| compound | symmetry | case | theory | remark | result | experiment |
|---|---|---|---|---|---|---|
| orthorhombic AgCo | Cmmm | - | r²SCAN | - | magnetization M 1.0 Bohr magnetons per atom | - |
| rhombohedral Ti2AlCuO6 | R3 | - | GGA-PBEsol | - | bulk modulus B 209 GPa | - |
| ZrTi3Si8 | C222 | - | LDA | - | density of states within about 0.4 eV of the Fermi energy 0.360 states/eV per atom | - |
| In4GaP5 | Imm2 | -2.4% uniaxial strain along [001] | r²SCAN | - | lattice constant a 4.141 Å; b 20.74 Å; cell length c 5.676 Å; crystallographic density Dx 4.660 g/cm³; mean NN distance 2.473 Å; shortest P–neighbor distance in the first coordination shell 2.364 Å | - |
| tetragonal ordered AgIn0.5Ga0.5S2 | I-4 | -1.6% [001] uniaxial strain | PET-OMat-S (machine-learned potential) | - | strain energy per atom 0.458 meV/atom; uniaxial normal stress (compression negative) -0.390 GPa | - |
| monoclinic ordered Cd0.8Zn0.2Te | Cm | (001) in-plane biaxial strain of -1% | GGA-PBEsol | - | lattice constant a 14.82 Å; b 4.465 Å; cell length c 11.10 Å; crystallographic density Dx 5.936 g/cm³; mean NN distance 2.723 Å; shortest Zn–neighbor distance in the first coordination shell 2.620 Å | - |
| monoclinic ordered Sc0.6In0.2Al0.2N | Cm | - | SevenNet-l3i5+D3(BJ) (machine-learned potential) | without LO-TO splitting | highest optical phonon frequency at Γ 649 1/cm | - |
| hexagonal magnesium monosulfide | P6_3mc | - | GGA-PBEsol | - | atomic volume 23 Å^3/atom | MgS (Fm-3m): volume 17.61 Å³/atom (diffraction) |
| wurtzite gallium monoarsenide | - | - | GW (G0W0@LDA) | - | calculated minimum direct band gap 0.948 eV | GaAs (F-43m): band gap 1.42 eV (300 K, bulk) |
| rhombohedral MgCa | R-3m | C2/m-ordered | MS2 | - | density of states within about 0.4 eV of the Fermi energy 0.889 states/eV per atom | - |
| Mn6SnGe | P4/mmm | +1.5% uniaxial strain along [100], other dimensions held | GGA-PBE | not the ground state | mean NN distance 2.606 Å; shortest Sn–neighbor distance in the first coordination shell 2.707 Å; longest Sn bond length in the first coordination shell 2.761 Å | - |
| cubic CuCo | Pm-3m | at 10 gigapascals | LDA | doubtful: it includes the strain energy of another functional's geometry | ΔH relative to Cmmm 62.32 meV/atom | - |
| orthorhombic Y2OSe2 | Pnma | - | GGA-PBEsol | - | effective mass of electrons 0.42 m_0 | - |
| trigonal GaScS3 | P3m1 | - | PBE+D3(BJ) | - | atomic volume 21 Å^3/atom | - |
| CsH2PO4 | P21 | -2.4% biaxial strain in the (001) plane, other dimensions held | r²SCAN | - | strain energy per atom 4.136 meV/atom; mean in-plane normal stress in the tension-positive convention -2.014 GPa | - |
| monoclinic Al3Ga2InN6 | Cm | - | GGA-PBE | - | atomic volume 12 Å^3/atom | - |
| trigonal Sr3SiS | P3m1 | at 2 gigapascals | GGA-PBEsol | - | atomic volume 30 Å^3/atom | - |
| A15 triniobium aluminide | - | (110) in-plane biaxial strain of +0.5% | r²SCAN | - | density of states within about 0.2 eV of the Fermi energy 1.334 states/eV per atom; mean in-plane normal stress in the tension-positive convention -0.190 GPa | - |
| tetragonal scandium orthoaluminate | P4/mbm | - | GGA-PBE | - | wavenumber of the lowest-lying optical phonon at the Brillouin zone centre (negative if imaginary) -204.0 1/cm | - |
| trigonal SnSi5 | P3m1 | - | r²SCAN | - | formation enthalpy 0.1 eV/atom | - |
| orthorhombic Ga2In4As3Sb3 | Amm2 | - | GGA-PBEsol | - | longest Ga bond length in the first coordination shell 2.924 Å | - |
| Mg3SbH3 | Pm-3m | - | LDA | - | wavenumber of the lowest-lying optical phonon at the Brillouin zone centre (negative if imaginary) -401.9 1/cm | - |
| hexagonal MnMg4Ca | P-6m2 | - | GGA-PBE | - | atomic volume 25 Å^3/atom | - |
| tetragonal HgVLu | I4mm | - | GGA-PBEsol | not the ground state | magnetization M 1.1 Bohr magnetons per atom | - |
| hexagonal Co3Ti3Ge2Si | P-6 | - | GGA-PBEsol | - | magnetization M 0.0 Bohr magnetons per atom | - |
| trigonal ordered WS1.75Se0.25 | P3m1 | - | PBE+D3(BJ) | - | effective mass of electrons 0.55 m_0 | - |
| rhombohedral barium hypomanganate | R-3m | - | RPBE | - | magnetization M 0.3 Bohr magnetons per atom | - |
| wurtzite gallium(III) antimonide | P6_3mc | - | GGA-PBE | - | atomic volume 30 Å^3/atom | - |
| monoclinic ordered Cd0.5Zn0.5Cl2 | C2/m | (100) in-plane biaxial strain of +2.4% | HSE06@PBE | - | calculated E_gap 4.7 eV | - |
| monoclinic VPtGeSi | Pm | (001) in-plane biaxial strain of +1.5% | rev-vdW-DF2 | - | density of states within about 0.2 eV of the Fermi energy 0.663 states/eV per atom; strain energy per atom 4.637 meV/atom; mean in-plane normal stress in the tension-positive convention 2.892 GPa | - |
| aluminium nitride | - | sheet | PET-MAD-S 1.6+D3(BJ) (machine-learned potential) | - | mean 2D Young's modulus 127.6 N/m | - |
| In2Ga3N5 | C2 | -3% uniaxial strain along [010] | GGA-PBEsol | doubtful | average transverse strain 1.158 % | - |